First-principles data

With PET-OMAD-S (machine-learned potential), we obtain for chalcopyrite ZnGeAs2 (space group I-42d) (at 0.5 GPa) a volume of 22.3 Å³/atom. Measurements on ZnGeAs2 (I-42d) at ambient pressure find a volume of 22.40 Å³/atom (diffraction).